Simulation summary

## WS₃ (Pm3̄m, no. 221)
RPBE results
K0: 92 GPa

## Hf₂MoN₃ (Immm, no. 71), at a pressure of 12 GPa
PBEsol results
density of states within about 0.2 eV of the Fermi energy: 0.354 states/eV per atom

## Eu₂IrAl₃ (P6₃/mmc, no. 194)
PBE+U results
ΔEf: -0.52 eV per atom

## ordered In₀.₁₂₅Ga₀.₈₇₅Te (P3m1, no. 156)
PBE+D3(BJ) results
remark: doubtful: the gap is so narrow that the bands may be inverted
direction-averaged hole mass mh (harmonic mean): 0.110 m0

## anti-Ruddlesden-Popper Sr₄Sb₂O (I4/mmm, no. 139)
r2SCAN+rVV10 results
direction-averaged hole mass mh (harmonic mean): 0.312 m0

## W₂CoAl₅ (P4/mmm, no. 123)
MACE-MPA-0 (machine-learned potential) results
ΔEf: -0.10 eV per atom

## KScNb2O6 (P4/mmm), at 15 GPa
PBE results
lattice parameter along the a axis: 3.919 angstrom
c: 7.768 angstrom
ρ: 5.092 g/cm3
mean NN distance: 2.099 angstrom
shortest Sc–neighbor distance in the first coordination shell: 2.622 angstrom
longest Sc bond length in the first coordination shell: 2.771 angstrom

## ordered Ge₀.₂₅Si₀.₇₅O₂ (C2/m, no. 12), +2.25% equibiaxial strain in (010), other strain components zero
HSE06 results
calculated minimum direct energy gap: 5.124 eV

## Al₆N₂As₃Sb (P3m1, no. 156)
LAK results
volume per atom: 19.7 Å³/atom

## ordered AlSe₀.₅S₀.₅ (P6̄m2, no. 187), +2.25% equibiaxial strain in (0001), other strain components zero
LDA results
calculated electronic band gap: 1.10 eV

## MgCuPCl (R3m)
r2SCAN+D3(BJ) results
density of states within about 0.2 eV of the Fermi energy: 0.256 states/eV per atom
⟨vF⟩: 6.374 10⁵ m/s

## FeNi₂Ge (P4/mmm, no. 123), (001) biaxial strain, ε = -2%
PBE results
remark: not the ground state
magnetization M: 0.60 μB per atom

## Na2Pb2Cl3I3 (P-4m2), at 1 GPa
LDA results
direction-averaged hole mass mh (harmonic mean): 0.464 m0

## BaB2ZrO6 (R-3)
PET-OMAD-S+D3(BJ) (machine-learned potential) results
volume per atom: 12.7 Å³/atom
experimental value: BaB2ZrO6 (R3c): volume 13.07 Å³/atom (diffraction)

## TaTi3Si2Ge2 (Pmmm), +1.5% uniaxial strain along [010]
r²SCAN results
volume per atom: 15.7 Å³/atom

## Pd₉Al₂Ge (P3̄m1, no. 164)
SevenNet-l3i5 (machine-learned potential) results
volume per atom: 15.1 Å³/atom